Ni$_3$CoSi$_8$ (C2/m), zinc at the nickel position (site 2 of 2), 1 in 9
functional: PET-OMat-S (machine-learned potential)
substitution energy: 2.94 eV

2H-SiC(10$\bar{1}$0) (P6$_3$mc), 10.7 Å film, hydrogen-capped
functional: HSE06@PBE
theoretical band gap: 3.72 eV
observed: bulk SiC (2H, P63mc): band gap = 3.2 eV

LiIO$_3$ (P3), neutral interstitial fluorine, 30-atom cell, from the pure elements
functional: SevenNet-l3i5+D3(BJ) (machine-learned potential)
formation energy E$_f$: -0.23 eV

ScTaRu2Si2 (Pmn2_1)
functional: PBE
volume: 15.4 Å³/atom

matlockite-type BaFCl (P4/nmm), (100) surface, 6.5 Å film
functional: r2SCAN
average nearest-neighbor distance ⟨d$_{NN}$⟩: 2.738 Å
geometric slab thickness excluding atomic radii: 4.494 Å
smallest interatomic separation: 2.505 Å

BNbO4 (I41/amd)
functional: PBE0
theoretical maximum bandgap in the neighbourhood of the Fermi energy: 5.064 eV
theoretical gap between the highest occupied and lowest unoccupied levels: 5.064 eV

AlGa$_5$N$_3$P$_3$ (P3m1), oxygen at the nitrogen position (next to 4 Ga), 1 in 12
functional: r2SCAN
remark: doubtful
substitution energy: -1.64 eV

WC-type TaN
functional: LDA
density of states within about 0.4 eV of the Fermi energy: 0.074 states/eV per atom

Pd$_5$Sr (P6/mmm), zirconium at the strontium position, 1 in 6
functional: PBEsol
density of states within about 0.4 eV of the Fermi energy: 0.825 states/eV per atom

AlYIn$_2$N$_4$ (Pm), cadmium at the yttrium position, 1 in 4
functional: MACE-MPA-0 (machine-learned potential)
substitution energy: 3.86 eV

Al$_3$N$_2$As(11$\bar{2}$0) (P3m1), 6.5 Å film
functional: PBE
electron affinity (EA): 3.87 eV

α-quartz SiO$_2$(0001) (P3$_2$21), 9.2 Å film
functional: HSEsol
valence band maximum below the vacuum level: 9.68 eV
observed: SiO2 (amorphous): ionisation energy = 9.4 eV

Nb$_5$TaP$_6$(010) (Imm2), 5.0 Å film
functional: r2SCAN
remark: doubtful: it includes the strain energy of another functional's geometry
surface energy σ: 2.81 J/m^2

ordered Mg$_{0.4}$Cd$_{0.6}$Te(11$\bar{2}$0) (R3m), 6.9 Å film
functional: PBEsol
average nearest-neighbor distance ⟨d$_{NN}$⟩: 2.757 Å
geometric slab thickness excluding atomic radii: 4.997 Å
smallest interatomic separation: 2.732 Å

ordered GeS$_{0.25}$Se$_{0.75}$ (Pmc2$_1$)
functional: LDA
theoretical band gap: 0.48 eV
observed: GeS0.25Se0.75 (alloy, Pnma): band gap = 1.27 eV (nanostructure, diffuse reflectance)

VTaN$_2$(100) (Imm2), 4.3 Å film
functional: r²SCAN+rVV10
density of states within about 0.2 eV of the Fermi energy: 0.956 states/eV per atom

ordered In$_{1.5}$Ga$_{0.5}$O$_3$ (R3)
functional: PBEsol
static relative permittivity: 13.8

SnNi$_3$(100) (Pmmn), 8.4 Å film
functional: PBE
remark: doubtful
density of states within about 0.2 eV of the Fermi energy: 0.992 states/eV per atom

ordered Sn$_{0.3}$Ge$_{0.6}$Si$_{0.1}$ (Cm), neutral vacant tin site (site 2 of 3), 30-atom cell, from the pure elements
functional: vdW-DF-cx
remark: doubtful: it includes the strain energy of another functional's geometry
formation energy E$_f$: 1.82 eV

ordered Ba$_{0.5}$Sr$_{0.5}$Bi$_3$ (P4/mmm), calcium at the barium position, 1 in 4
functional: PBE
density of states within about 0.4 eV of the Fermi energy: 0.523 states/eV per atom

CoPAs2Cl2 (C2)
functional: LDA
maximum atom-resolved spin moment: 1.512 μB

Ti$_2$HfN$_3$ (P$\bar{3}$m1)
functional: PBEsol
c$_{33}$: 493.0 GPa
c$_{44}$: 213.6 GPa
VRH Poisson's ratio: 0.234
speed of sound (longitudinal, polycrystalline): 7.817 km/s
polycrystalline transverse sound velocity: 4.605 km/s
θ$_D$ from elastic constants: 704.7 K

SnSi2Ge3 (P3m1), (11-20) surface, 4.1 Å film, hydrogen-capped
functional: PBEsol
film thickness t between the outermost non-hydrogen atom centers: 2.180 Å
shortest distance between non-H atoms: 2.379 Å

BVS$_4$(100) (I$\bar{4}$), 5.1 Å film
functional: PBE
valence band maximum below the vacuum level: 5.87 eV